Computed values

La1 Si6 (P4/nbm) by MACE-MPA-0 (machine-learned potential) → second-order elastic constant C44 18.83 GPa, isotropic Poisson ratio (VRH) 0.377, polycrystalline longitudinal elastic wave velocity v_l 5.777 km/s, transverse acoustic velocity v_T in polycrystalline form 2.568 km/s, Θ_D (elastic) 327.9 K
Cu3Au-type TiZn3 by PBEsol → second-order elastic constant C44 85.49 GPa, isotropic Poisson ratio (VRH) 0.315, polycrystalline longitudinal elastic wave velocity v_l 5.044 km/s, transverse acoustic velocity v_T in polycrystalline form 2.622 km/s, Θ_D (elastic) 359.6 K
Hg3 S1 Se5 Zn3 (P3m1) by PET-OMAD-S (machine-learned potential) → second-order elastic constant C44 17.26 GPa, isotropic Poisson ratio (VRH) 0.348, polycrystalline longitudinal elastic wave velocity v_l 3.442 km/s, transverse acoustic velocity v_T in polycrystalline form 1.662 km/s, Θ_D (elastic) 190.5 K
K2LiBiCl6 (P4/mmm) by PBE → second-order elastic constant C44 -4.77 GPa
Si3 Sn1 (P-4m2) by LDA → second-order elastic constant C44 57.89 GPa
CsCl-type ScCd by optB88-vdW → second-order elastic constant C44 57.15 GPa, isotropic Poisson ratio (VRH) 0.299, polycrystalline longitudinal elastic wave velocity v_l 4.408 km/s, transverse acoustic velocity v_T in polycrystalline form 2.360 km/s, Θ_D (elastic) 281.0 K
wurtzite HgTe, in the CdTe lattice by PBEsol (remark: doubtful) → second-order elastic constant C44 10.87 GPa, isotropic Poisson ratio (VRH) 0.374, polycrystalline longitudinal elastic wave velocity v_l 2.803 km/s, transverse acoustic velocity v_T in polycrystalline form 1.258 km/s, Θ_D (elastic) 130.6 K [expt.: unstrained HgTe (F-43m): Poisson's ratio = 0.344 (isotropic average of measured elastic constants), longitudinal speed of sound = 2.76 km/s (298 K); unstrained HgTe (zincblende, F-43m): Debye temperature = 148 K (calorimetric, low-temperature limit)]
N1 Ti1 by PBEsol → second-order elastic constant C44 173.3 GPa, isotropic Poisson ratio (VRH) 0.223, polycrystalline longitudinal elastic wave velocity v_l 10.19 km/s, transverse acoustic velocity v_T in polycrystalline form 6.083 km/s, Θ_D (elastic) 953.0 K [expt.: C44 = 163 GPa (cubic), Poisson's ratio = 0.22, longitudinal speed of sound = 9.4 km/s (Brillouin scattering), transverse speed of sound = 5.72 km/s (Brillouin scattering), Debye temperature = 636 K (rock-salt (B1))]